BaB$_{2}$HfO$_{6}$ (R$\bar{3}$c)
functional: r2SCAN
static k value: 11.8

AuS$_{2}$Cl (C222$_{1}$)
functional: PBEsol
harmonic average of the effective mass of holes over crystal directions: 1.513 mₑ

beta-MoGe$_{2}$
functional: PBEsol
volume: 14.8 Å^3/atom
expt.: MoGe2 (Pnma): volume = 15.65 Å³/atom (diffraction)

RbLiSnCl$_{6}$ (P312), at p = 3 GPa
functional: mTASK
calculated minimum direct band gap: 4.715 eV

Ti$_{2}$PdAl$_{3}$ (R$\bar{3}$m)
functional: PBEsol
stiffness matrix element C13: 81.64 GPa
stiffness matrix element C33: 276.3 GPa
stiffness matrix element C44: 86.12 GPa
largest local spin magnetic moment μ$_{spin}$: 0.361 Bohr magnetons
Poisson's ratio (Hill): 0.218
polycrystalline longitudinal sound velocity: 6.858 km s⁻¹

SnSi5C6 (Pmm2)
functional: HSE06
volume: 11.1 Å^3/atom

MnCu$_{2}$Al (Fm$\bar{3}$m), same cell size and shape as MnNi$_{2}$Al
functional: r2SCAN
total magnetic moment per atom: 0.92 μB/atom
expt.: unstrained MnCu2Al (Heusler, Fm-3m): saturation moment per atom = 1 μB

BaPt$_{2}$Zn$_{2}$ (I4/mmm), shear strain of +2.25% between the [100] and [001] directions
functional: PBEsol
remark: without LO-TO splitting
maximum zone-center phonon frequency (no LO-TO splitting): 174 1/cm

ordered Sn$_{0.375}$Si$_{0.625}$ (R3m), at p = 2 GPa
functional: MACE-MPA-0 (machine-learned potential)
volume: 25.0 Å^3/atom

GeSi3 (I-42d), -1.5% uniaxial strain along [100]
functional: mBJ
calculated minimum direct band gap: 1.260 eV

ordered PbGe$_{0.5}$Si$_{0.5}$O$_{4}$ (C2/m)
functional: r2SCAN
harmonic average of the effective mass of holes over crystal directions: 4.088 mₑ

KCdTlCl$_{6}$ (P312)
functional: PBEsol
remark: without LO-TO splitting
maximum zone-center phonon frequency (no LO-TO splitting): 243 1/cm

LiSrAs (P-6m2), on the lattice of LiSrP
functional: PBEsol
calculated minimum direct band gap: 0.869 eV

IrAl4 (R-3m)
functional: HISS
D(E) averaged from about 0.2 eV below to about 0.2 eV above E$_{F}$: 0.326 states/eV per atom

La$_{4}$Ni$_{3}$PtSi$_{4}$ (C2)
functional: PBEsol
D(E) averaged from about 0.4 eV below to about 0.4 eV above E$_{F}$: 0.759 states/eV per atom
G$_{H}$: 34.74 GPa
Hill-averaged Young's modulus: 93.87 GPa
Γ-point frequency of the computational cell's topmost phonon branch: 329.7 1/cm
energy relative to the composition-weighted average of LaNiSi and LaPtSi in their I41md forms: 0.914 meV/atom
Poisson's ratio (Hill): 0.351

PtCd$_{2}$In (P4/mmm)
functional: mBEEF
volume: 18.9 Å^3/atom

Rb2Li4PSb (Pmm2)
functional: PET-MAD-S 1.6 (machine-learned potential)
G$_{H}$: 11.96 GPa
Hill-averaged Young's modulus: 29.48 GPa
Poisson's ratio (Hill): 0.232
polycrystalline longitudinal sound velocity: 3.531 km s⁻¹
shear sound speed (polycrystalline): 2.085 km s⁻¹
Debye temperature Θ$_{D}$ from the average sound velocity: 230.7 K

CaCd2Zn2S5 (R3m)
functional: LDA
conduction-band effective mass: 0.15 mₑ

Mg6AgSn (P4/mmm)
functional: HSE06
remark: doubtful
D(E) averaged from about 0.2 eV below to about 0.2 eV above E$_{F}$: 0.365 states/eV per atom

Rb$_{2}$CaMgBi$_{2}$ (P$\bar{4}$m2)
functional: PET-OMat-S (machine-learned potential)
incompressibility: 17 GPa

SrNi2As2 (I4/mmm)
functional: TPSS
formation energy per atom: -0.65 eV/atom

ordered In$_{0.75}$Al$_{0.25}$As$_{0.5}$Sb$_{0.5}$ (P3m1), uniaxial [0001] strain of -2%
functional: r2SCAN
lattice parameter along the a axis: 4.410 Å
c-axis length: 14.23 Å
ρ$_{calc}$: 5.300 g/cm^3
mean nearest-neighbour (NN) spacing: 2.637 Å
shortest Sb nearest-neighbour distance: 2.753 Å
largest Sb–ligand distance in the first coordination shell: 2.805 Å

marcasite CoS$_{2}$
functional: LDA
D(E) averaged from about 0.2 eV below to about 0.2 eV above E$_{F}$: 0.876 states/eV per atom
largest local spin magnetic moment μ$_{spin}$: 0.002 Bohr magnetons
expt.: CoS2 (Pa-3): ordered moment = 0.85 μB (for Co, neutron diffraction)

InAl4P3As2 (Imm2), -3.6% biaxial strain in the (001) plane, other dimensions held
functional: SevenNet-l3i5 (machine-learned potential)
E$_{strain}$: 32.11 meV/atom
average in-plane stress (tensile positive): -6.737 GPa